First-principles data

* trigonal Cd2Sn4Se5Te (space group No. 156): PET-OMAD-S (machine-learned potential) formation energy -0.4 eV per atom
* Ag2UO4 (space group I4/mmm): rVV10+U elastic stiffness c13 71.70 GPa, elastic stiffness c33 162.8 GPa, elastic stiffness c44 1.94 GPa, Poisson's ratio νH in the Hill approximation 0.431
* tetragonal Ru8Ga (space group No. 139), lattice parameters set to Cu8Ga values: AM05 electronic DOS in a window of about ±0.2 eV centered on the Fermi energy 0.698 states/eV per atom
* orthorhombic ScAuSnS3 (space group No. 63), lattice parameters set to YAuSnS3 values: r²SCAN hole effective mass mh* harmonically averaged over directions 0.337 m_e
* tetragonal Pb2ZrHfO6 (space group No. 99): HSEsol calculated lowest direct band-gap energy E_dir 3.622 eV
* triclinic C10H16N2O2 (space group No. 2), at 1 GPa: r2SCAN+D4 (remark: doubtful) electron effective mass 2.24 m_e
* B3N2As (space group P3m1): r²SCAN volume 8 A^3/atom
* rhombohedral La3Y3Pd8 (space group No. 146): r²SCAN unit-cell parameter a 13.57 Å, c-axis lattice parameter 5.810 Å, ρ 8.249 g/cm^3, average nearest-neighbour interatomic distance 2.854 Å
* Fe2CoB2 (space group Immm): N12 (remark: doubtful: it includes the strain energy of another functional's geometry) formation energy -0.4 eV per atom
* trigonal PbMg2SeTe2 (space group No. 156): PBEsol hole effective mass mh* harmonically averaged over directions 0.592 m_e
* tetragonal ZrTiPd2Si2 (space group No. 115): WC (remark: doubtful) electron effective mass 0.83 m_e
* tetragonal TaMo2B2 (space group No. 127), biaxially strained by +2.4% in the (001) plane: r²SCAN (remark: doubtful) strain energy 25.17 meV per atom
* orthorhombic Sr2Ca2SiGe (space group No. 74), biaxially strained by -1.5% in the (001) plane: HSE06 unit-cell parameter a 6.893 Å, b-axis lattice constant 6.892 Å, c-axis lattice parameter 15.74 Å, ρ 3.164 g/cm^3, average nearest-neighbour interatomic distance 3.082 Å, shortest center-to-vertex distance in the Ge coordination polyhedron 3.051 Å
* TiAl3-type TaPd3, biaxially strained by -0.5% in the (110) plane: SevenNet-l3i5 (machine-learned potential) strain energy 0.666 meV per atom, average in-plane normal stress (+ tensile, − compressive) -1.365 GPa
* monoclinic In2TaNbO8 (space group No. 3): LAK formation energy -2.7 eV per atom
* tetragonal GeSn4S2Te3 (space group No. 139): PBEsol lowest zone-center optical phonon frequency (negative if imaginary) -90.28 cm⁻¹
* trigonal zirconium molybdate (space group No. 164), uniaxially strained by +1% along [11-20]: rev-vdW-DF2 volume 15 A^3/atom; vs measured: unstrained ZrMo2O8 (C2/c): volume = 13.00 Å³/atom (diffraction)
* tetragonal LiO2I (space group No. 138): BEEF-vdW lowest zone-center optical phonon frequency (negative if imaginary) -136.2 cm⁻¹
* rhombohedral NaNdSe2 (space group No. 166): MS1 formation energy -1.8 eV per atom
* scheelite lutetium orthovanadate, uniaxially strained by +3% along [110], zero transverse strain: HSE06 photon energy at which the absorption coefficient reaches 10 μm⁻¹ 4.558 eV, reflectance (589 nm) 15.00 %, RI at 589 nm 2.264, Im(ñ) at 589 nm 0.000, RI at 193 nm 2.255, Im(ñ) at 193 nm 1.112
* hexagonal KNbS2 (space group No. 187): PET-OMat-S (machine-learned potential) (remark: without LO-TO splitting) highest Γ-point phonon frequency 382 cm⁻¹
* triclinic C5H4N2O3Se2 (space group No. 2), at 2 GPa: r2SCAN+D3(BJ) volume 11 A^3/atom
* tetragonal MgCdS2 (space group No. 123), lattice parameters set to MgCdSe2 values: PBEsol bulk elastic modulus 42 GPa
* L12 Pt3Ag, uniaxially strained by -1% along [110]: PBEsol volume 15 A^3/atom; vs measured: unstrained Pt3Ag (Pm-3m): volume = 14.83 Å³/atom (diffraction)
* hexagonal MgZnSe2 (space group No. 187), uniaxially strained by +2% along [0001]: LDA (remark: doubtful: the gap is so narrow that the bands may be crossed or inverted) calculated lowest direct band-gap energy E_dir 0.032 eV
* TaRu (space group P4/mmm), at 8 GPa: BLYP electronic DOS in a window of about ±0.2 eV centered on the Fermi energy 1.070 states/eV per atom, average vF 4.744 10⁵ m/s
* tetragonal GdScSi (space group No. 139): PET-OMat-S (machine-learned potential) volume 23 A^3/atom
* tetragonal MnFe5Ga4 (space group No. 123): PBEsol+SOC electronic DOS in a window of about ±0.2 eV centered on the Fermi energy 1.157 states/eV per atom, largest on-site spin moment 2.035 μ_B, largest orbital moment magnitude on any atom 0.039 μ_B
* trigonal CuPtF6 (space group No. 163): SevenNet-0 (machine-learned potential) volume 13 A^3/atom; vs measured: CuPtF6 (P-1): volume = 12.28 Å³/atom (diffraction)
* trigonal RbAgSiCl6 (space group No. 149): PBEsol ρ 2.787 g/cm^3, average nearest-neighbour interatomic distance 2.392 Å, unit-cell parameter a 6.568 Å, c-axis lattice parameter 6.925 Å, mean first-shell distance at the Cl site 2.224 Å
* LaCo (space group P63/mmc), +0.5% biaxial strain in the (0001) plane: LDA (remark: doubtful) net magnetic moment μ 0.2 μB/atom
* cubic Li9NSe3 (space group No. 221): r²SCAN formation energy -1.2 eV per atom